NbSF<sub>2</sub> (P4/mmm); GGA-PBEsol (remark: doubtful); average DOS within approximately ±0.4 eV of the Fermi level 0.468 states/eV per atom
Ba<sub>2</sub>TaSnO<sub>6</sub> (P4/mmm), superlattice period 2 + 2; GGA-PBEsol; average DOS within approximately ±0.4 eV of the Fermi level 0.153 states/eV per atom
CrNiAs (Pmm2); GGA-PBEsol; average DOS within approximately ±0.4 eV of the Fermi level 0.925 states/eV per atom; near-E<sub>F</sub> spin polarization 9.29 %; maximum local spin moment 2.462 μ_B; vs expt.: CrNiAs (P-62m): ordered moment 1.25 μB (powder, for Cr, neutron diffraction)
PtPdGe<sub>2</sub> (Pmc2<sub>1</sub>); r²SCAN; average DOS within approximately ±0.4 eV of the Fermi level 0.267 states/eV per atom
Hf<sub>2</sub>CN (P4/mmm), superlattice period 1 + 1; vdW-DF-cx; average DOS within approximately ±0.4 eV of the Fermi level 0.223 states/eV per atom
ordered Sn<sub>0.5</sub>Si<sub>0.25</sub>Ge<sub>0.25</sub> (P2/m), superlattice period 1 + 1; PW91; average DOS within approximately ±0.4 eV of the Fermi level 0.185 states/eV per atom
Ba3SrBi2 (Immm); GGA-PBEsol; average DOS within approximately ±0.4 eV of the Fermi level 0.527 states/eV per atom
LiMg (P-6m2), 1 + 1 superlattice; GGA-PBE; average DOS within approximately ±0.4 eV of the Fermi level 0.452 states/eV per atom
ordered Hf<sub>1.5</sub>Zr<sub>1.5</sub>O (P321), superlattice period 1 + 1; RPBE; average DOS within approximately ±0.4 eV of the Fermi level 0.601 states/eV per atom
trigonal Pt2SeSTe2 (P3m1, no. 156), 2/2 superlattice; GGA-PBE; average DOS within approximately ±0.4 eV of the Fermi level 0.287 states/eV per atom
CaLa (P4/mmm), superlattice period 1 + 1; GGA-PBEsol; average DOS within approximately ±0.4 eV of the Fermi level 1.693 states/eV per atom; direction-averaged Drude plasma frequency 3.872 eV; intraband plasma energy for polarisation parallel to the basal plane 4.062 eV; c-axis Drude plasma frequency 3.459 eV; orientation-averaged ρλ product 12.98 10⁻¹⁶ Ω m²; basal-plane resistivity scaling figure of merit (ρ<sub>0λ</sub>) 11.74 10⁻¹⁶ Ω m²
Mg<sub>2</sub>Cu<sub>4</sub>SnSi (P-6m2), superlattice period 1 + 1; GGA-PBEsol; average DOS within approximately ±0.4 eV of the Fermi level 0.242 states/eV per atom
SrGaSi (Pmna), superlattice period 2 + 2; revPBE+D3(BJ); average DOS within approximately ±0.4 eV of the Fermi level 0.438 states/eV per atom
MoRu<sub>2</sub>Co (P-6m2); revPBE; average DOS within approximately ±0.4 eV of the Fermi level 1.163 states/eV per atom; near-E<sub>F</sub> spin polarization -8.63 %; maximum local spin moment 1.589 μ_B
VCrS<sub>4</sub> (P222<sub>1</sub>), superlattice period 2 + 2; GGA-PBE (remark: doubtful: the average over energy may be far from the value at the Fermi level itself, and can even change the other way); average DOS within approximately ±0.4 eV of the Fermi level 0.414 states/eV per atom; near-E<sub>F</sub> spin polarization 87.06 %
MnFe<sub>3</sub>Pt<sub>2</sub>Ni<sub>2</sub> (Amm2); DFT-LDA; average DOS within approximately ±0.4 eV of the Fermi level 1.126 states/eV per atom; near-E<sub>F</sub> spin polarization -25.60 %; maximum local spin moment 3.100 μ_B